Crystal & Space group & System & Method & Volume [Å³/atom] & measured \\
\hline
Cr1 O5 Ti1 & Pnma & - & r²SCAN+U & 13.6 & - \\
Na3PtAg2Sn3 & P-62m & no spin & DFT-r2SCAN & 22.1 & - \\
Ga4Sb3As & I-42m & - & r²SCAN+rVV10 & 26.9 & - \\
Co3 Mn2 Ni1 & Cmmm & - & DFT-r2SCAN & 11.6 & - \\
Y4Ni11In20 & C2/m & - & DFT-r2SCAN & 18.8 & volume 18.91 Å³/atom (diffraction) \\
CsTi3Sb3 & C2/m & - & r²SCAN+rVV10 & 26.5 & - \\
alpha-PbO2-type manganous fluoride & - & - & r²SCANh & 12.7 & MnF2 (P42/mnm): volume 13.11 Å³/atom (diffraction) \\
Au2 Cs1 Lu1 Sb2 & P63/mmc & - & DFT-r2SCAN & 30.0 & - \\
B1 Bi25 O40 & P23 & - & DFT-r2SCAN & 16.0 & - \\
Cs1 Nd1 Te2 & P63/mmc & - & vdW-DF-cx & 40.6 & Cs1 Nd1 Te2 (R-3m): volume 40.78 Å³/atom (diffraction) \\
Bi1 La2 O7 Tl1 & P4122 & - & DFT-r2SCAN & 15.3 & - \\
C3 N6 Si2 & R-3c & - & DFT-HSE06 & 26.2 & - \\
Ba1 Ga4 La3 & P21/m & - & r²SCAN+rVV10 & 29.0 & - \\
Ge2 Hf5 N4 & P-6m2 & - & DFT-r2SCAN & 13.7 & - \\
Ba4 O10 Th3 & Pbca & - & DFT-r2SCAN & 19.0 & - \\
In1 Li1 Mg3 O5 & Cmcm & - & r²SCAN+rVV10 & 9.8 & - \\